With DFT-PBE, we obtain for a (110) thin film of Ca (calcium metal) (roughly 14 Å in thickness, outermost Ca sites occupied by Sr) a density of states N(E) averaged over approximately EF ± 0.2 eV of 1.429 states/eV per atom.

Calculations on Si8C7Ge [Pm, monoclinic] with PW91 (remark: doubtful: it includes the strain energy of another functional's geometry) yield an enthalpy of formation of -0.03 eV/atom.

As measured, GeSe (Pnma) has a formation enthalpy of -50.3 kJ/mol (298.15 K, fluorine combustion calorimetry). Calculations on rhombohedral GeSe [R3m] with DFT-PBEsol yield an enthalpy of formation of -0.26 eV/atom.

Calculations on a (11-20)-oriented surface of InGa2AlSb4 [R3m, rhombohedral] (thickness t = 4.4 Å) with r2SCAN+rVV10 (remark: doubtful: it includes the strain energy of another functional's geometry) yield a surface energy σ of 0.53 J/m².

With DFT-HSE06, we obtain for a (110)-oriented surface of zinc-blende boron monophosphide (thickness t = 9.6 Å) an ionisation energy of 6.05 eV.

With optB88-vdW, we obtain for TaNbC2 [P-6m2, hexagonal] (remark: doubtful) a density of states N(E) averaged over approximately EF ± 0.4 eV of 0.394 states/eV per atom.

With PET-OMat-S (machine-learned potential), we obtain for VPtNi [Imm2, orthorhombic] (remark: without LO-TO splitting) a highest Γ-point phonon frequency of 240 1/cm.

Calculations on a neutral Nb-on-Co antisite in C15 NbCo2 [Fd-3m] (24-atom cell) with DFT-PBEsol yield a density of states N(E) averaged over approximately EF ± 0.4 eV of 1.438 states/eV per atom and a highest spin moment of any atom of 0.005 Bohr magnetons.

With DFT-PBE, we obtain for an Au substitutional on Ni (next to 3 Cd, 2 Ni and 6 Ti) in TiNiCd [P-62m, hexagonal] (doped with 11.1% gold) a density of states N(E) averaged over approximately EF ± 0.4 eV of 0.904 states/eV per atom.

Calculations on a neutral Ti interstitial in Cu2CdTiS4 [I-42m, tetragonal] (supercell size: 32 atoms) with DFT-PBEsol yield a maximum host-atom displacement Δr_max of 0.237 Å.

Calculations on a neutral Te antisite on the Zn site in Zn2Cd3S4Te [I-4m2, tetragonal] (30-atom supercell, elemental reference states) with DFT-PBE (remark: doubtful: it includes the strain energy of another functional's geometry) yield a ΔEf of 3.42 eV.

With DFT-PBEsol, we obtain for a Sb substitutional on Ge (site 3 of 11) in Ge11Si [P1, triclinic] (site fraction 1/22) a cell parameter a of 4.073 Å, a length of lattice vector b of 7.010 Å, a unit-cell parameter c of 10.65 Å, a mean distance between the dopant and its 4 nearest neighbours of 2.643 Å and a ΔV/V (per-atom volumes) of 3.608 %.

Calculations on SnGeSi6O16 [C2/m, monoclinic] with DFT-r2SCAN (remark: doubtful: it includes the strain energy of another functional's geometry) yield a GeSi3O8–SnSi3O8 mixing energy (C2/m endmembers as reference) of 11.82 meV/atom.

With BLYP, we obtain for a (001)-oriented surface of CoPd [C2/m, monoclinic] (thickness t = 8.7 Å) a density of states N(E) averaged over approximately EF ± 0.2 eV of 1.298 states/eV per atom, a spin polarization near EF of -79.86 % and a highest spin moment of any atom of 1.920 Bohr magnetons.

Calculations on neutral O in an interstitial position in Zr3Ag [Pm-3m, cubic] (32-atom host supercell, Zr-rich regime) with MACE-MPA-0 (machine-learned potential) yield a ΔEf of -5.17 eV.

Experimentally, In0.5Ga0.5N (alloy, wurtzite, P63mc) has a band gap of 1.75 eV (film, 295 K, optical absorption). Calculations on InGaN2 [Pmn21, orthorhombic] with HSE06@PBE yield a computed electronic band gap of 1.49 eV.